Simulation summary

Formula & Space group & System & Method & Remark & Result & measured \\
\hline
chromium oxide CrO3 & Ama2 & biaxial ε_∥ = -1.2%, (001) plane & PBE+D3(BJ) & - & theoretical minimum direct band gap 1.957 eV & unstrained CrO3 (Ama2): optical gap 2.0 eV \\
potassium bismuth hafnium oxide KBiHf2O6 & Pmm2 & under uniaxial strain of +1.5% in the [010] direction & r2SCAN & - & elastic strain energy 1.962 meV/atom; uniaxial stress (tension positive) 3.152 GPa & - \\
Ge4S2SeTe & Cm & - & LDA & - & direction-averaged hole mass m_h (harmonic mean) 0.529 m0 & - \\
B1 LaAs & - & under uniaxial strain of +1% in the [110] direction & PBEsol & - & elastic strain energy 0.749 meV/atom; uniaxial stress (tension positive) 0.869 GPa & - \\
Pb2FeNbO6 & Fm-3m & spins alternating (001) planes & PBE & - & atomic volume 13.2 Å³ per atom & - \\
calcium cobalt aluminum oxide Ca2CoAlO5 & Ima2 & - & PBE+U & - & unit-cell parameter a 14.57 angstrom; lattice constant b 5.649 angstrom; unit cell dimension c 5.279 angstrom & - \\
rhombohedral GeSe & - & - & rev-vdW-DF2 & - & crystal density 5.449 g cm⁻³; mean NN distance 2.674 angstrom; unit-cell parameter a 3.961 angstrom; unit cell dimension c 10.20 angstrom; minimum pair distance r_min around Ge sites 2.674 angstrom & c = 10.01 Å (powder XRD); GeSe (Pnma): density 5.6 g/cm³ \\
intermetallic NbCo2 & P-3m1 & - & MACE-MPA-0 (machine-learned potential) & - & E_f 0.28 eV atom⁻¹ & NbCo2 (Fd-3m): formation enthalpy -13.7 kcal/mol (298 K) \\
A15 Mo3Si & Pm-3n & - & LDA & - & atomic volume 14.2 Å³ per atom & volume 14.64 Å³/atom (diffraction) \\
Sn2Si2Ge3C & Cm & biaxial ε_∥ = +3%, (100) plane & PET-OMat-S (machine-learned potential) & - & atomic volume 23.0 Å³ per atom & - \\
sodium thallium zinc fluoride NaTlZn2F6 & Pmm2 & pressure: 5 GPa & PBEsol & - & unit-cell parameter a 3.983 angstrom; lattice constant b 7.958 angstrom; unit cell dimension c 3.992 angstrom; crystal density 6.195 g cm⁻³; mean NN distance 2.117 angstrom & - \\
GaAlO3 & Cm & +1.5% biaxial strain in the (001) plane & PET-OMat-S (machine-learned potential) & - & atomic volume 10.5 Å³ per atom & - \\
thortveitite-type Mg2As2O7 & - & under uniaxial strain of -1.6% in the [100] direction & HSE06@PBE & - & theoretical VBM–CBM gap 5.17 eV & - \\
intermetallic Pd2LiBi & Fm-3m & - & PBEsol & - & compression modulus 101 GPa & - \\
silver bromide Ag2Br3 & R-3c & - & r2SCAN & - & unit-cell parameter a 6.935 angstrom; unit cell dimension c 19.05 angstrom; crystal density 5.720 g cm⁻³; mean NN distance 2.773 angstrom & - \\
cadmium gallium sulfide CdGa2S4 & Fd-3m & - & SCAN & doubtful: the result may have an error that comes from the set-up or the analysis & electron effective mass 0.29 m0 & CdGa2S4 (I-4): electron mass 0.21 m_e (single crystal, along c, 10 K, analysis of measured exciton spectra) \\
simple cubic Sn & - & - & PBEsol & - & atomic volume 27.7 Å³ per atom & Sn (I41/amd): volume 27.06 Å³/atom (298 K, diffraction) \\
ordered Cs0.5K0.5Br & R-3m & pressure: 2 GPa & PET-OMAD-S (machine-learned potential) & - & Hill-averaged shear modulus G_H 7.73 GPa; Young's modulus (Voigt–Reuss–Hill average) 20.82 GPa; C11 31.88 GPa; C12 13.08 GPa; C13 21.72 GPa; C33 30.27 GPa & - \\
intermetallic AgAu2 & Immm & biaxial ε_∥ = -3%, (001) plane & PBEsol & - & min. optical phonon freq. at Γ (imag. as negative) 73.34 cm⁻¹ & - \\
ScTaV2Re2 & Imm2 & at 4 GPa & PBEsol & - & longest Re–X distance (X = first-shell neighbor) 2.564 angstrom; volumetric change -1.675 % & - \\
NbSiC2 & P3m1 & P3m1 order with 38% unlike pairs & PET-MAD-S 1.6 (machine-learned potential) & - & E_f -0.05 eV atom⁻¹ & - \\
V2Ni2Pb & Pmc21 & - & PBE & - & unit-cell parameter a 3.143 angstrom; lattice constant b 6.862 angstrom; unit cell dimension c 6.860 angstrom & - \\
chromium manganese vanadium oxide CrMnV2O8 & C2/m & biaxial ε_∥ = -1%, (001) plane & LDA & doubtful & average DOS within approximately ±0.4 eV of the Fermi level 0.337 states/eV per atom & - \\
BaSrRuSnO6 & I-4 & - & HSEsol & - & maximum spin magnetic moment on a single atom 1.194 μB & - \\